Computed values

Within GW (G0W0 from PBE), MoS2Se2W (space group P-6m2, No. 187) (+1% isotropic strain within the (0001) plane) is found to have a computed band-gap energy of 0.89 eV. Experimentally, MoS2Se2W (alloy, P63/mmc) has an optical gap of 1.74 eV (nanostructure, UV-Vis absorbance).
Within DFT (PBEsol), Ge4NiRu (space group R-3m, No. 166) (+1% isotropic strain within the (10-10) plane) is found to have a computed band-gap energy of 0.00 eV.
wurtzite MgO (space group P63mc) (+3% shear strain between [11-20] and [1-100]) was studied in DFT (PBE), where its computed band-gap energy equals 3.10 eV. Measurements on unstrained MgO (Fm-3m) find a band gap of 7.8 eV (direct).
Within rev-vdW-DF2, Ba2BiNbO6 (space group Amm2) (at 7.5 GPa) is found to have a computed band-gap energy of 0.00 eV. As measured, Ba2BiNbO6 (double perovskite, R-3) has a band gap of 2.8 eV (film, 300 K, UV-vis-NIR absorption).
Within DFT (PBEsol), CdZn3O4 (space group Cm) (P1 order with 46% unlike pairs) is found to have a computed band-gap energy of 0.29 eV. Experimentally, CdZn3O4 (alloy, P63mc) has a band gap of 2.46 eV (film, near-band-edge luminescence).
Al3CuIrMo3 (space group P3m1, No. 156) ((0001) biaxial strain, ε_∥ = +2%, ε_⊥ = 0) was studied in DFT (PBEsol), where its computed band-gap energy equals 0.00 eV.
Within DFT (PBE), GeSiW (space group I4mm, No. 107) ((100) biaxial strain, ε_∥ = +2.25%, ε_⊥ = 0) is found to have a computed band-gap energy of 0.00 eV.
O4TiW (space group P-6m2, No. 187) was studied in HSE06 hybrid DFT, where its computed band-gap energy equals 0.00 eV.
AlB2-type TaB2 (space group P6/mmm) (at 6 GPa) was studied in DFT (PBE), where its computed band-gap energy equals 0.00 eV. In the lab, TaB2 (P6/mmm) at ambient pressure shows a band gap of 0 eV (metallic, no gap).
Sb2Zn (space group Pa-3, No. 205) was studied in optB88-vdW, where its computed band-gap energy equals 0.00 eV.
GeMgO3 (space group R32, No. 155) was studied in HSE06@PBE, where its computed band-gap energy equals 4.90 eV. When GeMgO3 (Pbca) is measured, the optical gap is 5.68 eV (polycrystal, 295 K, diffuse reflectance).
Within DFT (PBEsol), Co2FeS4 (space group Fd-3m, No. 227) is found to have a computed band-gap energy of 0.00 eV.